First-principles data

| crystal | space group | system | method | remark | result | lab value |
|---|---|---|---|---|---|---|
| Ruddlesden-Popper Sr2TiO4 | I4/mmm | - | r2SCANh | - | magnetic moment per atom 0.0 μB/atom | - |
| KCr5Se8 | P2/m | - | DFT (r2SCAN) | the magnetic order is undecided | max. atomic moment 3.01 μ_B; magnetisation μ_0M 0.55 T; magnetic energy difference ΔE = E_other − E_FM (lowest-energy other order) 0.0 meV per magnetic atom | - |
| NaHf2BS2 | P-3m1 | - | DFT (r2SCAN) | - | magnetic moment per atom 0.0 μB/atom | - |
| Na2MgGeS4 | I-4 | - | DFT (r2SCAN) | - | magnetic moment per atom 0.0 μB/atom | - |
| C8O4Se2 | Pnnm | - | r2SCAN+D4 | - | formation energy 0.0 eV per atom | - |
| Cs2PtAu2(CN)4 | C2/m | - | r2SCANh | - | calculated lowest direct bandgap 3.71 eV; bandgap calculated with spin–orbit coupling (SOC) 3.46 eV; mass density 4.67 g/cm3; energy relative to the most stable decomposition products 204 meV/atom | - |
| ZrO2 | P-3m1 | - | r2SCAN+D4 | - | V/N 14 Å³ per atom | ZrO2 (P21/c): volume = 11.72 Å³/atom (diffraction) |
| PdV4S8 | I-4m2 | - | DFT (r2SCAN) | - | V/N 18 Å³ per atom | - |
| Pt2SeBr2 | I-4m2 | - | an optimally tuned hybrid (PBE-based, with a spin-orbit correction) | - | calculated difference between the minimum direct gap and the fundamental gap with the optimally tuned hybrid functional 0.38 eV | - |
| LuScF6 | Fm-3m | element: F | DFT (r2SCAN) | - | V_zz(F) 5.22 10²¹ V/m²; field-gradient asymmetry (V_xx − V_yy)/V_zz at the F nucleus 0.00 | - |
| SrCaS2 | P63mc | - | hybrid DFT (HSE06) | - | calculated E_gap 3.4 eV | - |
| SmTlPb2 | I4/mmm | - | DFT (r2SCAN) | 4f moments left out | magnetic moment per atom 0.0 μB/atom | - |
| Sc2VH6 | Immm | double counting: fixed, kelvin: 600 | PBEsol+DMFT at 600 K with a fixed double counting | - | DMFT magnetic-ion character of the band-edge states (lesser of the two edge values, 0 if there is no gap or a broad band defines it) 0.0 % | - |
| KTaS3 | Cmc21 | - | r2SCAN+rVV10 | - | magnetic moment per atom 0.0 μB/atom | - |
| POF3 | R3m | - | r2SCAN+D4 | - | mass density 2.20 g/cm3; energy relative to the most stable decomposition products 26 meV/atom | POF3 (phase not stated): density = 1.7 g/cm³ (at the melting point) |
| dolomite CaMg(CO3)2 | - | - | hybrid DFT (HSE06) | without LO-TO splitting | highest-frequency Γ mode without LO–TO splitting 1492 cm⁻¹ | highest zone-centre phonon = 1441 cm⁻¹ (295 K, Raman) |
| U2Ru5PdC2 | P4/mmm | - | r2SCAN+rVV10 | - | V/N 14 Å³ per atom | - |
| CeIr3 | Pm-3m | - | DFT-PBE | - | mass density 17.52 g/cm3; energy relative to the most stable decomposition products 79 meV/atom; cohesion energy 7.12 eV per atom; density of states at the Fermi level 0.70 per eV per atom | - |
| MgZrS2 | P63/mmc | - | DFT (r2SCAN) | - | mass density 4.25 g/cm3; energy relative to the most stable decomposition products 107 meV/atom; cohesion energy 4.99 eV per atom | - |
| Sc2Ni2Sn | P4/mbm | - | DFT-PBE | - | mass density 6.30 g/cm3; energy relative to the most stable decomposition products -9 meV/atom; cohesion energy 4.79 eV per atom; density of states at the Fermi level 0.74 per eV per atom | - |
| Li2MgS2 | P3m1 | - | hybrid DFT (HSE06) | - | magnetic moment per atom 0.0 μB/atom | - |
| LaTh2SiN5 | I4/mcm | - | DFT (r2SCAN) | - | V/N 14 Å³ per atom | - |
| Hf6C | P-31m | - | DFT (r2SCAN) | - | V/N 20 Å³ per atom | - |
| Li7Lu3Cu2As6 | P31m | gap: HSE06, wavelength: 1064, thickness: 500 | r2SCAN with independent particles and HSE06's gap | - | ε_∞ (IPA) 12.31 | - |